Computed values

Mo<sub>3</sub>Nb<sub>2</sub>Ta<sub>4</sub> in P-3m1, using the Nb<sub>2</sub>W<sub>4</sub>Mo<sub>3</sub> cell parameters; GGA-PBEsol; ρ(300 K) 8.8 μΩ·cm
AuLa<sub>2</sub>Pt in P4/mmm; GGA-PBEsol; second-order elastic constant C<sub>44</sub> 14.84 GPa; intraband plasma frequency ω<sub>p</sub> (isotropic average) 5.661 eV; bare in-plane plasma frequency ω<sub>p</sub>,ab 5.792 eV; c-axis unscreened plasma energy 5.390 eV; directionally averaged resistivity–mean free path product 8.866 10⁻¹⁶ Ω m²; bulk resistivity × MFP, basal plane 8.307 10⁻¹⁶ Ω m²
LuS<sub>4</sub>Ta in C2/c, uniaxial strain ∥ [001]: +1%; rVV10; computed energy gap 0.54 eV
Y2ScAlS6 in R3; GGA-PBEsol (remark: without LO-TO splitting); maximum zone-center phonon frequency (no LO-TO splitting) 345 cm-1
ZrSi2-type hafnium disilicide; rev-vdW-DF2; average DOS within approximately ±0.2 eV of the Fermi level 0.258 states/eV per atom
Sn3NiN in Cmcm; r²SCAN; heat of formation 0.34 eV/atom
scandium niobate (ScNbO<sub>4</sub>) in C2/m; HISS; computed energy gap 5.60 eV [expt.: ScNbO4 (monoclinic wolframite-type, P2/c): band gap = 4.8 eV (powder, UV-vis diffuse reflectance)]
InLaN in P4/nmm; r²SCAN; heat of formation -0.78 eV/atom
Pt<sub>3</sub>Rh in Pm-3m; r²SCAN; lowest optical phonon frequency at Γ (imaginary shown as negative) 126.2 cm-1
Cs2Cd2BrCl5 in Cm, on the lattice of Cs2Pb2BrCl5; r²SCAN; lowest optical phonon frequency at Γ (imaginary shown as negative) -44.58 cm-1; average high-frequency dielectric constant 2.896; polarization-averaged long-wavelength refractive index 1.702
Ca<sub>2</sub>CoLa<sub>4</sub>Ni<sub>3</sub> in Cm, -2% biaxial strain parallel to (001); r²SCAN; lowest optical phonon frequency at Γ (imaginary shown as negative) 43.22 cm-1
Hf2SnSiO8 in Cmm2; LDA+U; average volume per atom 10.9 Å³/atom
AgHfPtZn in I-4m2; HSE; heat of formation -0.54 eV/atom
CoMn<sub>7</sub> in Fm-3m; PET-OMat-S (machine-learned potential); average volume per atom 11.1 Å³/atom
In2MnZnF6 in Fm-3m, -2% biaxial strain in the (110) plane; GGA-PBEsol (remark: without LO-TO splitting); maximum zone-center phonon frequency (no LO-TO splitting) 471 cm-1
barium aluminate (BaAl<sub>2</sub>O<sub>4</sub>) in P6<sub>3</sub>22, uniaxial strain ∥ [1-100]: +1.5%; rigid-ion Morse (force field); lowest optical phonon frequency at Γ (imaginary shown as negative) 53.22 cm-1
BaNiO2 in Cmcm, under +2.4% shear between [001] and [010]; GGA-PBEsol (remark: without LO-TO splitting); maximum zone-center phonon frequency (no LO-TO splitting) 597 cm-1
SSe<sub>5</sub>Ti<sub>2</sub>Zr in P3m1; rVV10; B<sub>0</sub> 38 GPa
O<sub>8</sub>PbSnSr<sub>4</sub> in C2/m; r²SCAN; static relative permittivity 37.6
AlAs<sub>3</sub>Ga<sub>2</sub> in C222<sub>1</sub>; DFT-LDA; lowest optical phonon frequency at Γ (imaginary shown as negative) 72.99 cm-1
IrPt<sub>2</sub>Si<sub>3</sub> in P4/mmm; r²SCAN; average DOS within approximately ±0.2 eV of the Fermi level 0.400 states/eV per atom
Al<sub>3</sub>As<sub>2</sub>P in Imm2; PET-OMat-S (machine-learned potential); B<sub>0</sub> 72 GPa
Ca<sub>3</sub>O<sub>8</sub>P<sub>2</sub> in C2/m; r²SCAN+D3(BJ)-ATM; lowest optical phonon frequency at Γ (imaginary shown as negative) -44.07 cm-1; average high-frequency dielectric constant 3.044; polarization-averaged long-wavelength refractive index 1.745 [expt.: Ca3O8P2 (whitlockite, R3c): refractive index = 1.6 (at 589 nm)]
In4NP3 in Cm; r²SCAN; cell length a 13.32 Å; b 4.014 Å; cell length c 6.958 Å; theoretical density 5.138 g/cm3; mean nearest-neighbor separation 2.363 Å; β (conventional cell) 100.5 degrees
NiAs-type SnCu in P63/mmc, +2.4% biaxial strain in the (10-10) plane; PET-OMAD-S (machine-learned potential); lowest optical phonon frequency at Γ (imaginary shown as negative) 108.7 cm-1
NbSe<sub>7</sub>TeW<sub>3</sub> in P3m1; rVV10; lowest optical phonon frequency at Γ (imaginary shown as negative) 13.72 cm-1
Bi<sub>4</sub>O<sub>4</sub>Se<sub>3</sub> in Amm2, -2.4% biaxial strain parallel to (010); GGA-PBEsol (remark: without LO-TO splitting); maximum zone-center phonon frequency (no LO-TO splitting) 411 cm-1
nickel monoaluminide (NiAl) in C2/m; GGA-PBEsol; B<sub>0</sub> 164 GPa [expt.: NiAl (Pm-3m): bulk modulus = 166 GPa]
AlNi<sub>4</sub>Zn<sub>3</sub> in I4/mmm, at 2.5 GPa; r²SCAN; average DOS within approximately ±0.2 eV of the Fermi level 0.336 states/eV per atom
BeRu<sub>3</sub>Ti<sub>4</sub> in Im-3m; PET-OMAD-S (machine-learned potential); modulus of rigidity (Hill average) 85.27 GPa; E<sub>VRH</sub> 221.2 GPa; maximum phonon frequency at Γ (simulation cell) 434.8 cm-1; BeTi–RuTi mixing energy (Pm-3m endmembers as reference) 55.37 meV/atom; Voigt-Reuss-Hill Poisson ratio ν<sub>VRH</sub> 0.297; isotropic aggregate V<sub>P</sub> 6.258 km/s
MoN<sub>2</sub>Zn in P6<sub>3</sub>/mmc, under biaxial strain of +1% in the (0001) plane, other dimensions fixed; TASK; computed minimum direct band gap 1.846 eV
CuIn2Cl4 in C2/m; r²SCAN+rVV10; lowest optical phonon frequency at Γ (imaginary shown as negative) -49.62 cm-1